Simulation summary

At the HSE06 hybrid DFT level, tetragonal YPt2Li [I4/mmm] (in the YPt2Cu lattice) shows a theoretical E_g of 0.0 eV.

At the PBEsol+D3(BJ) level, AgSbF6 [R-3] (at 3 GPa) shows a theoretical E_g of 0.9 eV.

At the HSE06 hybrid DFT level, tetragonal GaPO4 [I-4] shows a theoretical E_g of 6.9 eV. When GaPO4 (P3121) is measured, the band gap is 7.1 eV.

At the rev-vdW-DF2 level, BiNbO4 [C2] (on the lattice of BiVO4) shows a theoretical E_g of 3.5 eV. Experiment gives unstrained BiNbO4 (phase not stated) a band gap of 3.5 eV.

According to PBEsol+D3(BJ), wurtzite LiCl has a theoretical E_g of 5.9 eV. Experimentally, LiCl (NaCl structure, Fm-3m) has a band gap of 9.4 eV.

At the HSE06 hybrid DFT level, tetragonal BeAg2SnTe4 [I-42m] (remark: doubtful) shows a theoretical E_g of 0.3 eV.

At the LAK level, tetragonal CuAlSnSe4 [I-4] shows a theoretical E_g of 1.1 eV. As measured, CuAlSnSe4 (tetragonal) has a band gap of 1.9 eV.

At the HSE06 hybrid DFT level, tetragonal Al5P2AsN2 [I-4m2] shows a theoretical E_g of 1.8 eV.

At the HSE06 hybrid DFT level, orthorhombic Lu2Ni2Al [Immm] shows a theoretical E_g of 0.0 eV.

According to r2SCAN+rVV10, tetragonal VIrGa [I4mm] has a theoretical E_g of 0.0 eV.

At the GFN1-xTB (tight binding) level, 2H-WS2 (-3% strain applied along the [1-100] axis) (remark: doubtful: it relaxed to a cell whose proportions differ from the given one's by over 8%) shows a theoretical E_g of 1.8 eV. Experiment gives WS2 (layered van der Waals crystal, P63/mmc) a band gap of 1.4 eV (300 K, ionic liquid-gated ambipolar transistor transfer curves).

At the HSEsol+SOC level, 1T-SiTe2 [P-3m1] shows a theoretical E_g of 0.0 eV.